DFT results

WTe2 in R3m by r2SCAN+rVV10 -> V/N 25.9 Å³ per atom
ordered Si0.125Ge0.875 in P-43m, (111) plane strained biaxially by +1.6% by GGA-PBEsol -> V/N 23.1 Å³ per atom
zinc-blende HgSe in F-43m by PBEsol+D3 -> V/N 28.0 Å³ per atom [lab value: volume = 28.07 Å³/atom (diffraction)]
thallium bismuth oxide (TlBiO3) in Pm-3m by GGA-PBEsol -> V/N 15.3 Å³ per atom
C1 N2 Nb1 Ti2 in Imm2 by GGA-PBEsol -> V/N 9.9 Å³ per atom
Pb4 S2 Se1 Te1 in Cmmm, ε_[010] = +1%, uniaxial by GGA-PBE -> V/N 30.7 Å³ per atom
intermetallic PbIn in R-3m by GGA-PBEsol -> V/N 27.8 Å³ per atom
ordered Hf0.25Ti0.75O2 in R-3m by MACE-MPA-0 (machine-learned potential) -> V/N 9.8 Å³ per atom
indium gallium aluminum phosphide (In2GaAl3P6) in P-4m2 by r2SCAN meta-GGA -> V/N 22.1 Å³ per atom
intermetallic W2CoNi in Fm-3m, under 6 GPa by GGA-PBEsol (remark: doubtful) -> V/N 12.7 Å³ per atom
RbSn2N3O12 in R-3 by GGA-PBEsol -> V/N 11.1 Å³ per atom
Ge1 O8 Si2 Sn1 in I-4m2 by rigid-ion Morse (force field) -> V/N 10.2 Å³ per atom